DFT results

Calculations on monoclinic Ac1 C1 F1 N2(010) surface [No. 11] (10.3 Å slab) with HISS yield a theoretical lowest direct bandgap of 4.929 eV.
With sX-LDA, we obtain for orthorhombic ordered Ga0.5In0.5As [No. 26] a theoretical lowest direct bandgap of 0.397 eV. Measurements on Ga0.5In0.5As (alloy, F-43m) find a band gap of 0.75 eV.
Calculations on rhombohedral As1 Hg1 P1(11-20) surface [No. 160] (8.7 Å slab) with v2-sregTM yield a theoretical lowest direct bandgap of 0.378 eV.
With r2SCAN+rVV10, we obtain for the (0001) surface of Ba3CrN3 [P63/m] (10.8 Å film) a theoretical lowest direct bandgap of 0.328 eV.
Calculations on monoclinic Au1 Ba1 S3 Sc1(010) surface [No. 11] (9.8 Å slab) with DFT (PBEsol) yield a theoretical lowest direct bandgap of 1.118 eV.
With HSE06 hybrid DFT, we obtain for hexagonal Ca1 Cd1 H1 P1(11-20) surface [No. 186] (10.5 Å slab) a theoretical lowest direct bandgap of 2.128 eV.
With HSE06 hybrid DFT, we obtain for tetragonal Ge1 Hg1 Rb2 Se4(001) surface [No. 121] (6.9 Å slab) a theoretical lowest direct bandgap of 1.203 eV.
Calculations on the (110) surface of Ag2GeS2Se [Cmc21] (12.0 Å film) with HSE12s yield a theoretical lowest direct bandgap of 2.204 eV.
Calculations on monoclinic Al1 As3 Ga2(100) surface [No. 5] (18.0 Å slab) with PBEsol+D3 yield a theoretical lowest direct bandgap of 0.919 eV.
Calculations on orthorhombic Ca1 Cu1 O2(001) surface [No. 63] (7.7 Å slab) with HSE12s yield a theoretical lowest direct bandgap of 1.246 eV.
Calculations on the (110) surface of RbTlS [C2/m] (16.8 Å film) with HSE06 hybrid DFT yield a theoretical lowest direct bandgap of 1.990 eV.
Calculations on orthorhombic Ge1 O2(100) surface [No. 62] (7.2 Å slab) with evGW0@r2SCAN yield a theoretical lowest direct bandgap of 6.076 eV. Experiment gives bulk Ge1 O2 (rutile, P42/mnm) a band gap of 4.68 eV (10 K, optical absorption).
With HISS, we obtain for the (010) surface of InGaSe3 [Cc] (6.0 Å film) a theoretical lowest direct bandgap of 2.799 eV.
Calculations on monoclinic Cd2 Cs2 Po2 S1 [No. 12] with r2SCAN meta-GGA yield a theoretical lowest direct bandgap of 1.467 eV.
With HISS, we obtain for the (100) surface of B3N2P [I-4m2] (8.3 Å film) a theoretical lowest direct bandgap of 2.670 eV.
Calculations on tetragonal Bi1 Mg1 Rb1(100) surface [No. 129] (9.9 Å slab) with DFT (PBEsol) yield a theoretical lowest direct bandgap of 0.497 eV.
Calculations on orthorhombic Au1 Cs1 P1 Rb1 [No. 40] with DFT (PBEsol) yield a theoretical lowest direct bandgap of 0.866 eV.
Calculations on the (11-20) surface of Pb4CdS3Se2 [R3m] (8.3 Å film) with EV93 yield a theoretical lowest direct bandgap of 1.917 eV.
With HSE06 hybrid DFT, we obtain for the (010) surface of HfGeN2O [Cc] (6.2 Å film) (remark: doubtful: the cells may differ in a second way, such as a distortion that only some of them made, so their differences needn't come from the stated change) a theoretical lowest direct bandgap of 3.158 eV.
With HSE06 hybrid DFT, we obtain for rhombohedral Ga1 Sb1(11-20) surface [No. 166] (8.7 Å slab) a theoretical lowest direct bandgap of 1.210 eV. As measured, bulk Ga1 Sb1 (zincblende, F-43m) has a band gap of 0.75 eV (300 K).
With r2SCAN meta-GGA, we obtain for orthorhombic Na1 O1(110) surface [No. 64] (4.3 Å slab) a theoretical lowest direct bandgap of 2.384 eV.
Calculations on the (010) surface of MgZnO2 [Pmc21] (16.8 Å film) with HSE06@PBE yield a theoretical lowest direct bandgap of 3.446 eV. In experiments on MgZnO2 (alloy, P63mc), the band gap is 4.5 eV (film).
With vdW-DF3-opt2, we obtain for orthorhombic Al1 Bi1 O4(100) surface [No. 65] (6.5 Å slab) (remark: doubtful: the gap is so narrow that the bands may be crossed or inverted) a theoretical lowest direct bandgap of 0.200 eV.
Calculations on trigonal Cd5 Se6 Zn1(10-10) surface [No. 157] (6.4 Å slab) with HSE06 hybrid DFT yield a theoretical lowest direct bandgap of 2.639 eV.
With DFT (PBEsol), we obtain for tetragonal Ba1 O1 Sb2 Sr3 [No. 107] a theoretical lowest direct bandgap of 0.687 eV.
With HSE06 hybrid DFT, we obtain for rhombohedral Ge1 Hf1 O3(11-20) surface [No. 160] (11.5 Å slab) a theoretical lowest direct bandgap of 3.954 eV.
With r2SCAN+D3(BJ)-ATM, we obtain for monoclinic Cd2 Cu1 Ga1 S4 [No. 8] a theoretical lowest direct bandgap of 0.324 eV.
Calculations on a sheet of InSbSSe2 [P3m1] (2 layers) with HSE06+D3(BJ) yield a theoretical lowest direct bandgap of 1.071 eV and a harmonic average of the effective mass of holes over crystal directions of 0.435 m₀.
With r2SCAN meta-GGA, we obtain for the (100) surface of CdHg2Se2Te [Cmc21] (13.2 Å film) a theoretical lowest direct bandgap of 0.984 eV.
Calculations on orthorhombic Cs1 Cu5 Se3(100) surface [No. 51] (19.8 Å slab) with r2SCAN meta-GGA (remark: doubtful: the gap is so narrow that the bands may be crossed or inverted) yield a theoretical lowest direct bandgap of 0.064 eV. In experiments on bulk Cs1 Cu5 Se3 (Pmma), the band gap is 1.4 eV (optical absorption).
With HSE06 hybrid DFT, we obtain for tetragonal Ge2 Sn1(001) surface [No. 141] (4.5 Å layer with hydrogen surface passivation) a theoretical lowest direct bandgap of 3.112 eV.
Calculations on a (100) film of SrTiN2 (about 10 Å thick, with Hf for the outermost Ti) with HISS+SOC yield a theoretical lowest direct bandgap of 2.501 eV.